Simulation summary

## Ba2ZrPbO6 (I4/m, No. 87)
DFT (PBEsol) results
mean atomic volume: 15.0 Å3/atom

## Hf3ZrO8 (I-42m), Si substituting for Hf (site 2 of 2), 8.33% Si
DFT-LDA results
calculated widest band gap in the vicinity of the Fermi level: 3.999 eV
calculated occupied-unoccupied gap: 3.999 eV

## rock salt sodium fluoride
DFT (PBE) results
unit-cell edge length a: 4.694 angstrom
measured: a = 4.63 Å (298 K)

## ordered Sn0.2Ge0.8S0.2Te0.8 (Cm, No. 8), neutral germanium on the tellurium site (site 1 of 4), 30 atoms per supercell
DFT (PBE) results
calculated occupied-unoccupied gap: 0.000 eV

## YCo3Ni2 (Cmmm, No. 65)
MACE-MPA-0 (machine-learned potential) results
remark: doubtful: the cell and its end members may not have kept one structure
energy relative to the composition-weighted average of YNi5 and YCo5 in their P6/mmm forms: 36.17 meV atom⁻¹

## rhombohedral Sb (R-3m), (10-11) surface, 18.0 Å film
DFT (PBE) results
surface energy per unit area: 0.32 J m⁻²

## cadmium telluride (CdTe), (110) face, film thickness 20.6 Å
DFT (PBEsol) results
mean distance to the closest neighbouring atom: 2.786 angstrom
film thickness t from the outermost nuclear positions: 18.79 angstrom
shortest nearest-neighbor distance: 2.756 angstrom

## B19 MoPt, (001) face, film thickness 19.7 Å
DFT (PBEsol) results
mean distance to the closest neighbouring atom: 2.705 angstrom
film thickness t from the outermost nuclear positions: 17.75 angstrom
shortest nearest-neighbor distance: 2.676 angstrom

## WSSe (P3m1)
HSE06@PBE results
calculated VBM–CBM gap: 0.89 eV
measured: WSSe (P3m1): optical gap 1.89 eV (film, 1 layer, 4 K, reflectance contrast and photoluminescence)

## CrGaO3 (R3c, No. 161)
optB86b-vdW+U results
maximum local spin moment: 2.942 μB

## MgZnO2 (Cm)
vdW-DF-C09 results
calculated widest band gap in the vicinity of the Fermi level: 1.955 eV
calculated occupied-unoccupied gap: 1.955 eV
measured: Mg0.5Zn0.5O (alloy): band gap 4.5 eV (film)

## ordered Hf0.5Zr0.5O2 (Pc, No. 7), (010) face, film thickness 5.0 Å
HSE06@PBE results
calculated smallest direct gap: 5.293 eV

## Fe4Co2NiPd (Pmma)
DFT (PBEsol) results
electronic DOS in a window of about ±0.4 eV centered on the Fermi energy: 1.128 states/eV per atom
electron spin polarization in an energy window around E_F: -36.80 %
maximum local spin moment: 2.618 μB

## TiNiGa (P-62m, No. 189), (10-10) face, film thickness 17.4 Å
r2SCAN meta-GGA results
remark: doubtful: it includes the strain energy of another functional's geometry
surface energy per unit area: 2.36 J m⁻²

## Hf2CoNi3Si4 (Cm, No. 8), (010) face, film thickness 3.7 Å
DFT (PBEsol) results
remark: doubtful: the cells may differ in a second way, such as a distortion that only some of them made, so their differences needn't come from the stated change
surface energy per unit area: 2.33 J m⁻²

## MgZn2Se3 (P3m1, No. 156), (11-20) face, film thickness 6.1 Å
DFT (PBEsol) results
ionization potential (IP): 5.76 eV